When RbPbCl3 (P4/mbm) is calculated with r2SCAN+rVV10, the average volume per atom is 28.6 Å^3/atom.
When N2S4O4 (P-1) (spin-unpolarized) is calculated with r2SCAN+D4, the average volume per atom is 14.7 Å^3/atom.
We ran r2SCAN+rVV10 on BaCo2Sb2 (I4/mmm) and found that its average volume per atom is 22.5 Å^3/atom.
We ran r2SCAN meta-GGA on KCuFe2O4 (C2) and found that its average volume per atom is 15.9 Å^3/atom.
When Pb4Fe3O8 (Amm2) is calculated with r2SCAN+U, the average volume per atom is 15.2 Å^3/atom.
When LaRh4In4 (I4/mmm) is calculated with r2SCAN meta-GGA, the average volume per atom is 19.6 Å^3/atom.
We ran r2SCAN meta-GGA on YbIn (Pm-3m) and found that its average volume per atom is 26.8 Å^3/atom. Measurements on YbIn (Pm-3m) find a volume of 28.05 Å³/atom (diffraction).
We ran r2SCAN meta-GGA on CoGa2Se4 (I-4) and found that its average volume per atom is 23.9 Å^3/atom.
When Lu2Pd2Pb (P4/mbm) is calculated with DFT (PBE), the average volume per atom is 21.9 Å^3/atom. In experiments on it, the volume is 21.07 Å³/atom (diffraction).
We ran r2SCAN+rVV10 on PbSnSe2 (Pmn2_1) and found that its average volume per atom is 28.0 Å^3/atom.
We ran DFT (PBE) on Li2Mg (P6/mmm) and found that its average volume per atom is 20.4 Å^3/atom.
When Ti2O2N (Pnma) is calculated with DFT (PBE), the average volume per atom is 9.2 Å^3/atom.